First-principles data

According to GFN1-xTB (tight binding), indium incorporated on the silicon sublattice (site 4 of 4) in TaSi4C5 [P3m1] (1 of 28 replaced) has a density of states within about 0.4 eV of the Fermi level of 0.232 states/eV per atom.
At the GGA-PBE level, the (11-20) GeSi2C2Sn surface [P3m1] (5.3 Å slab) shows a surface energy of 0.9 J/m2.
At the PBE+D3(BJ) level, Pb substituting for Ga (site 1 of 2) in InGa3N4 [Amm2] (under -0.5% of biaxial strain in the (010) plane ({110} on the underlying cubic axes), 8.33% Pb) shows a theoretical widest gap near the Fermi level of 0.360 eV and a theoretical gap between filled and empty levels of 0.000 eV. When In0.25Ga0.75N (alloy, wurtzite, P63mc) is measured, the band gap is 2.71 eV (film, spectroscopic ellipsometry).
At the GGA-PBE level, intermetallic IrCo2Ni [P3m1] shows a density of states within about 0.4 eV of the Fermi level of 1.229 states/eV per atom, a spin polarisation near the Fermi level of -30.52 % and a largest spin moment on one atom of 1.759 μB.